SCAN gives β-Si3N4 (P63 starting geometry) (remark: doubtful: it includes the strain energy of another functional's geometry) a formation energy of -1.34 eV/atom. In the lab, Si3N4 (P63/m) shows a formation enthalpy of -1.226 eV/atom (powder, 298.15 K, fluorine combustion calorimetry).